DFT results

ZnSnS2 (P4mm), on the lattice of CdSnS2 by rev-vdW-DF2 -> mean density of states in a window of roughly ±0.2 eV centred on E_F 0.248 states/eV per atom, average Fermi velocity 3.876 10⁵ m/s
LaAgOS (lanthanum silver oxysulfide) (P3m1), +1.6% biaxial strain in the (0001) plane, other dimensions held by DFT (PBE) -> lowest Γ-point phonon frequency excluding acoustic modes (imaginary reported as negative) 23.15 cm⁻¹
Sn3SSe5 (P3m1), -1% biaxial strain in the (0001) plane by PBE+D3(BJ) -> lattice parameter a 3.774 Å, c-axis length 18.11 Å, D_calc 5.819 g cm⁻³, mean nearest-neighbor separation 2.691 Å, shortest Se–neighbor distance in the first coordination shell 2.708 Å, maximum first-shell Se–neighbour separation r_max 2.714 Å
InSbTe3 (Cm) by DFT (PBEsol) -> lattice parameter a 13.51 Å, unit cell dimension b 4.283 Å, c-axis length 6.666 Å, D_calc 5.688 g cm⁻³, mean nearest-neighbor separation 2.792 Å, cell angle beta (conventional cell) 110.3 deg
orthorhombic La2TiO5, -1% uniaxial strain along [100] by DFT (PBE) -> maximum first-shell La–neighbour separation r_max 2.580 Å, average strain perpendicular to the loading direction 0.326 %
NaLaAg2Zn2 (Cm), +1.6% uniaxial strain along [010], other dimensions held by DFT (PBE) -> computed band gap E_g 0.0 eV
Si3C (P3m1), at 6 GPa by MEAM (force field) (remark: doubtful: it relaxed to a cell whose proportions differ from the given one's by over 8%) -> cell volume per atom 14 Å³ per atom
Al2BN3 (P3m1) by WC (remark: doubtful) -> electron effective mass m* 0.56 mₑ
IrFeCTe (Pmn21) by DFT (PBE) -> mean density of states in a window of roughly ±0.2 eV centred on E_F 0.582 states/eV per atom, maximum site-projected spin moment 1.508 μ_B
3R-MoS2 (R3m), at 2 GPa by PBE+D3(BJ) -> computed direct band gap 1.816 eV
La2Cl3Br3 (Pm), +3.6% shear strain between [010] and [001] by DFT (PBE) -> energy difference ΔE with respect to the unstrained lattice 2.565 meV atom⁻¹, tangential stress 0.758 GPa
NbW3Se5Te3 (Cm), +2% biaxial strain in the (100) plane by PBE+D3(BJ) -> energy difference ΔE with respect to the unstrained lattice 9.317 meV atom⁻¹, half-trace of the in-plane stress tensor (compression negative) 3.481 GPa
Hf2VTaSi4 (Pmmm) by DFT (PBEsol) -> mean density of states in a window of roughly ±0.2 eV centred on E_F 0.544 states/eV per atom
Mg4H2O5 (P-3m1) by GW (G0W0@PBE) -> computed band gap E_g 6.9 eV
Ba4CrTaO8 (Cmmm) by r2SCAN meta-GGA -> maximum site-projected spin moment 2.820 μ_B
Al3As2Sb (P3m1) by DFT (PBE) -> elastic stiffness constant C13 30.07 GPa, elastic stiffness constant C33 121.7 GPa, elastic stiffness constant C44 30.85 GPa, Poisson's ratio ν_H in the Hill approximation 0.254, Vickers hardness H_V from an empirical formula 5.287 GPa, longitudinal sound velocity v_l (polycrystalline) 5.288 km/s
MoWO5 (I4mm), at 15 GPa by rev-vdW-DF2 (remark: doubtful: it relaxed to a cell whose proportions differ from the given one's by over 8%) -> cell volume per atom 14 Å³ per atom
Fe2IrPd (P4/mmm), +1.6% biaxial strain in the (001) plane, other dimensions held by revPBE (remark: doubtful: the average over energy may be far from the value at the Fermi level itself, and can even change the other way) -> mean density of states in a window of roughly ±0.4 eV centred on E_F 0.767 states/eV per atom
Pt3NiAl4 (R3), +2.4% biaxial strain in the (0001) plane by MACE-MPA-0 (machine-learned potential) -> energy difference ΔE with respect to the unstrained lattice 14.47 meV atom⁻¹, half-trace of the in-plane stress tensor (compression negative) 6.513 GPa
tetragonal yttrium oxychloride, +2.25% shear strain between [001] and [100] by DFT-LDA -> energy difference ΔE with respect to the unstrained lattice 0.894 meV atom⁻¹, tangential stress 0.804 GPa
ZnSiN2 (zinc silicon nitride) (R3m), -3% biaxial strain in the (10-10) plane by r2SCAN+rVV10 -> cell volume per atom 10 Å³ per atom
orthorhombic MnNiGe by DFT (PBE) -> lattice parameter a 6.007 Å, unit cell dimension b 3.660 Å, c-axis length 7.104 Å [expt.: a = 6.041, b = 3.717, c = 7.078 Å (100 K, synchrotron powder XRD, on the paper's own axes)]
C15 HfV2 by DFT (PBE) -> cell volume per atom 16 Å³ per atom [expt.: volume 16.80 Å³/atom (diffraction)]
MgSn5O6 (Cm), +0.8% uniaxial strain along [010] by r2SCAN meta-GGA -> harmonic average of the effective mass of holes over crystal directions 0.857 mₑ, energy difference ΔE with respect to the unstrained lattice 0.562 meV atom⁻¹, stress along the uniaxial loading direction (positive for tension) 1.490 GPa